Computed values

Calculations on NbO4SeF in No. 146 with r2SCAN+rVV10 yield a volume of 18.0 Å³ per atom. With r2SCAN, we obtain for TcAu2Tl5 in P321 a volume of 26.4 Å³ per atom. Calculations on Ti2VCoZnSi in P4/nmm with r2SCAN yield a volume of 14.2 Å³ per atom. Calculations on Ir2BiO7 in No. 14 with r2SCAN+rVV10 yield a volume of 11.6 Å³ per atom. With HSE06, we obtain for TbAg8K5F32 in No. 89 a volume of 17.1 Å³ per atom. Calculations on In3CuTe5 in No. 5 with r2SCAN+rVV10 yield a volume of 33.0 Å³ per atom. With r2SCAN+rVV10, we obtain for Li2Si2O5·10H2O in No. 41 a volume of 7.2 Å³ per atom. With r2SCAN+U, we obtain for VInO3 in No. 13 a volume of 11.7 Å³ per atom. In the lab, AgGaS2 (I-42d) shows a volume of 21.15 Å³/atom (diffraction). Calculations on AgGaS2 (silver gallium sulfide) in No. 140 with r2SCAN yield a volume of 19.3 Å³ per atom. Calculations on Mn3CrBa2P4 in No. 132 with r2SCAN yield a volume of 21.1 Å³ per atom. With r2SCAN+U+rVV10, we obtain for CrMoF7 in P-1 a volume of 12.4 Å³ per atom. With r2SCAN, we obtain for Zr6Si in Fmmm a volume of 21.8 Å³ per atom. With r2SCAN, we obtain for Be2CdO3 in No. 136 a volume of 9.5 Å³ per atom. With r2SCAN, we obtain for RbTlBiF6 in P21/c a volume of 17.8 Å³ per atom. Calculations on Zn3SrO4 in No. 4 with r2SCAN yield a volume of 13.5 Å³ per atom. Calculations on Co3MnTi4 in No. 229 with r2SCAN yield a volume of 13.2 Å³ per atom. With r2SCAN+rVV10, we obtain for Ru2AgP3 in Cmc21 a volume of 14.8 Å³ per atom. Calculations on ZrTiO4 (zirconium titanate) in No. 13 with r2SCAN+U yield a volume of 10.6 Å³ per atom. Calculations on Fe7B2F27 in No. 148 with r2SCAN+U yield a volume of 12.6 Å³ per atom. Calculations on VMnZn3N4 in No. 113 with r2SCAN yield a volume of 11.8 Å³ per atom. Calculations on Ga2Si in No. 53 with r2SCAN yield a volume of 19.8 Å³ per atom. Calculations on WZrO4 in No. 14 with r2SCAN yield a volume of 11.5 Å³ per atom. Calculations on Al3Si4Sb3 in No. 5 with r2SCAN+rVV10 yield a volume of 25.4 Å³ per atom. Calculations on Ti3LaO6 in No. 2 with r2SCAN+U yield a volume of 11.5 Å³ per atom.